Calculated properties

Ni5Al3 (Cmmm), biaxially strained by +1% in the (010) plane
functional: r2SCAN
longest Ni–neighbour distance in the first coordination sphere: 2.962 Å
ε_⊥ (normal to the (010) plane): -1.065 %

ScCu2NiB (P4/mmm)
functional: PBEsol
softest optical mode frequency at q = 0 (negative if unstable): -124.8 cm-1

Zr4GeC2As (P-6m2)
functional: PBEsol
elastic stiffness coefficient c44: 124.5 GPa
ν_VRH: 0.247
v_L (polycrystal): 6.505 km/s
transverse wave speed c_T in a polycrystalline solid: 3.769 km/s
Debye characteristic temperature from elastic data: 493.4 K

PdSbAs (Pmn21)
functional: PET-OMat-S (machine-learned potential)
remark: doubtful: it relaxed to a cell whose proportions differ from the given one's by over 8%
atomic volume: 21.8 Å³ per atom

AuGaSe2 (I-42d), lattice parameters set to AgGaSe2 values
functional: r2SCAN
remark: without LO-TO splitting
highest Γ-point phonon frequency: 230 cm-1

Y6AsPSe4 (C2/m)
functional: AM05
theoretical E_g: 0.00 eV

Pt2Cu3Ag3 (Fmmm)
functional: BLYP
atomic volume: 16.1 Å³ per atom

HfZr2NiRu2 (I4mm)
functional: r2SCAN
remark: doubtful: the cell and its end members may not have kept one structure
mixing energy relative to HfZr2Ru3 and HfZr2Ni3 in the P4/mmm structure: 31.73 meV atom⁻¹

WRuN (P2/m)
functional: r2SCAN
electronic density of states near the Fermi level (within about 0.2 eV): 0.492 states/eV per atom
Drude plasma energy ħω_p averaged over directions: 4.457 eV
ρ × λ (directional average): 11.27 10⁻¹⁶ Ω m²

CaZrGeO5 (C2/c), biaxially strained by +0.8% in the (001) plane
functional: DD-RSH-CAM
theoretical direct band gap: 7.385 eV

Ca2Rh3Zn (R-3m)
functional: r2SCAN
enthalpy of formation: -0.50 eV/atom

NbZr2C (Cmcm), +2% biaxial strain in the (010) plane
functional: PBEsol
atomic volume: 16.6 Å³ per atom

GaAlB2As4 (Amm2)
functional: PBEsol
remark: doubtful
total (electronic + ionic) dielectric constant: 13.4

Mg3Ca (Fm-3m)
functional: r2SCAN
ρ(300 K): 12.3 μΩ cm

ordered Cd0.5Zn0.5Se (R3m), biaxially strained by -1% in the (0001) plane
functional: PBEsol
atomic volume: 24.9 Å³ per atom

La2AsTe (P4/mmm)
functional: PBEsol
atomic volume: 30.6 Å³ per atom

CsVOBrCl3 (P1), biaxially strained by +2% in the (100) plane
functional: r2SCAN
atomic volume: 29.6 Å³ per atom

orthorhombic SiS2
functional: r2SCAN+D3(BJ)
atomic volume: 24.3 Å³ per atom
experimental value: volume = 24.65 Å³/atom (diffraction)

SnSi4Ge2C (Cm), -4.5% biaxial strain parallel to (001), zero out-of-plane strain
functional: PET-OMat-S (machine-learned potential)
remark: without LO-TO splitting
highest Γ-point phonon frequency: 770 cm-1

Ta2VCo2Ru (C2/m)
functional: HSEsol
atomic volume: 13.3 Å³ per atom

ZnAc2O4 (I4/mmm)
functional: PBEsol
conduction-band effective mass: 0.49 m0

LaTaSbO (P4/nmm)
functional: MACE-MPA-0 (machine-learned potential)
softest optical mode frequency at q = 0 (negative if unstable): 69.78 cm-1

K2TiTeO6 (Fm-3m)
functional: PBEsol
atomic volume: 12.0 Å³ per atom

BaAsH (R3m)
functional: r2SCAN-L
enthalpy of formation: -0.88 eV/atom

Li2ZnSiS2Te2 (C2)
functional: vdW-DF-C09
hole effective mass (harmonic mean over directions): 1.112 m0

MgB2GeO6 (R-3), biaxially strained by +4.5% in the (11-20) plane
functional: r2SCAN
atomic volume: 9.3 Å³ per atom

MgZn4S4Te (R3m)
functional: PBEsol
enthalpy of formation: -0.81 eV/atom

CdHg2STe2 (C222)
functional: r2SCAN
remark: without LO-TO splitting
highest Γ-point phonon frequency: 212 cm-1

W2VC2Si (Cm)
functional: SevenNet-l3i5 (machine-learned potential)
enthalpy of formation: -0.04 eV/atom

AlBNP (P3m1), biaxially strained by +1.5% in the (0001) plane
functional: r2SCAN
energy relative to the unstrained structure: 6.944 meV atom⁻¹
average in-plane stress (tensile positive): 6.471 GPa

YLiO2 (R-3m)
functional: LDA
enthalpy of formation: -3.13 eV/atom

ZrRu3O8 (Immm)
functional: HSE12s+SOC
remark: doubtful
theoretical E_g: 0.62 eV